First-principles data

At the PBEsol level, BiOF (space group #166) (lattice parameters set to ErOF values) (remark: without LO-TO splitting) shows a top zone-centre optical mode of 530 cm-1.

At the PBEsol level, Cr3C (space group #71) (remark: without LO-TO splitting) shows a top zone-centre optical mode of 757 cm-1.

At the PBEsol level, Al3In2As3Sb2 (space group #160) (remark: without LO-TO splitting) shows a top zone-centre optical mode of 339 cm-1.

At the PET-MAD-S 1.6+D3(BJ) (machine-learned potential) level, ZnSnBr6 (space group R-3) (remark: without LO-TO splitting) shows a top zone-centre optical mode of 198 cm-1.

According to PET-MAD-S 1.6 (machine-learned potential), Bi3Zn4Cs (space group #123) (remark: without LO-TO splitting) has a top zone-centre optical mode of 155 cm-1.

According to PET-OMat-S (machine-learned potential), ordered PbS0.8Te0.2 (space group #166) (remark: without LO-TO splitting) has a top zone-centre optical mode of 220 cm-1.

At the LDA level, Mg3RhCd2 (space group P4/mmm) (remark: without LO-TO splitting) shows a top zone-centre optical mode of 342 cm-1.

At the PET-OMAD-S+D3(BJ) (machine-learned potential) level, CdRuBaH6 (space group #8) (remark: without LO-TO splitting) shows a top zone-centre optical mode of 1937 cm-1.

According to PET-OMAD-S (machine-learned potential), Al3AsSb2 (space group P3m1) (remark: without LO-TO splitting) has a top zone-centre optical mode of 345 cm-1.

At the PBEsol level, IrTa (space group #63) (remark: without LO-TO splitting) shows a top zone-centre optical mode of 198 cm-1.

According to PBEsol, PbHgMg2 (space group #225) (remark: without LO-TO splitting) has a top zone-centre optical mode of 164 cm-1.

According to PBEsol, orthorhombic ZnSiN2 (space group #33) (remark: without LO-TO splitting) has a top zone-centre optical mode of 921 cm-1.

At the HISS level, Al3Ga2Sc (space group #115) (remark: without LO-TO splitting) shows a top zone-centre optical mode of 334 cm-1.

According to r²SCAN+D3(BJ), PbBrI (space group R-3m) (-1% biaxial strain in the (0001) plane) (remark: without LO-TO splitting) has a top zone-centre optical mode of 137 cm-1.

At the r2SCAN level, ScSrBaSbO6 (space group #8) (remark: without LO-TO splitting) shows a top zone-centre optical mode of 775 cm-1.

According to HSE06, GaTi4Ge (space group #187) (remark: without LO-TO splitting) has a top zone-centre optical mode of 323 cm-1.

At the PET-OMat-S+D3(BJ) (machine-learned potential) level, Y2H2SeS3 (space group #6) (-1.5% axial strain in the [010] direction) (remark: without LO-TO splitting) shows a top zone-centre optical mode of 2565 cm-1.

At the HSE06 level, AuMoV2 (space group #123) (remark: without LO-TO splitting) shows a top zone-centre optical mode of 295 cm-1.

At the HSE06 level, Sn2GeSi5 (space group P3m1) (-0.8% biaxial strain in the (0001) plane) (remark: without LO-TO splitting) shows a top zone-centre optical mode of 472 cm-1.

At the r2SCAN level, GaInZn4O7 (space group #194) (biaxially strained by -2.4% in the (0001) plane) (remark: without LO-TO splitting) shows a top zone-centre optical mode of 661 cm-1.

According to MACE-MPA-0 (machine-learned potential), CuPd2Fe (space group #123) (-1.5% axial strain in the [001] direction) (remark: without LO-TO splitting) has a top zone-centre optical mode of 233 cm-1.

According to r2SCAN, GaAgFr2F6 (space group #225) (biaxially strained by -1.5% in the (111) plane) (remark: without LO-TO splitting) has a top zone-centre optical mode of 506 cm-1.

As measured, unstrained Li2O (antifluorite, Fm-3m) has a highest zone-centre phonon of 520 cm⁻¹ (powder, Raman spectroscopy). At the PBEsol level, anticotunnite Li2O (biaxially strained by -2.4% in the (001) plane) (remark: without LO-TO splitting) shows a top zone-centre optical mode of 684 cm-1.

According to r2SCAN, Hf2C (space group Fd-3m) (remark: without LO-TO splitting) has a top zone-centre optical mode of 678 cm-1.

According to rVV10, TiF (space group #166) (biaxially strained by +2% in the (0001) plane) (remark: without LO-TO splitting) has a top zone-centre optical mode of 497 cm-1.

According to r2SCAN, ordered AlP0.75As0.25 (space group #160) (biaxially strained by -1.5% in the (0001) plane) (remark: without LO-TO splitting) has a top zone-centre optical mode of 474 cm-1.

At the HSE06+D3(BJ) level, AlSe (space group #166) (remark: without LO-TO splitting) shows a top zone-centre optical mode of 480 cm-1.

According to HSE06, SnSiC (space group P-3m1) (remark: without LO-TO splitting) has a top zone-centre optical mode of 890 cm-1.

According to r²SCAN+D3(BJ), Ga3InTe3S (space group #156) (P = 1 GPa) (remark: without LO-TO splitting) has a top zone-centre optical mode of 297 cm-1.

According to PET-OMAD-S (machine-learned potential), TiHf2Te3H6 (space group #8) (remark: without LO-TO splitting) has a top zone-centre optical mode of 1383 cm-1.

According to LDA, CaSrPCl (space group #156) (remark: without LO-TO splitting) has a top zone-centre optical mode of 263 cm-1.

According to r2SCAN, GeS2 (space group #43) (+1.6% axial strain in the [010] direction) (remark: without LO-TO splitting) has a top zone-centre optical mode of 433 cm-1.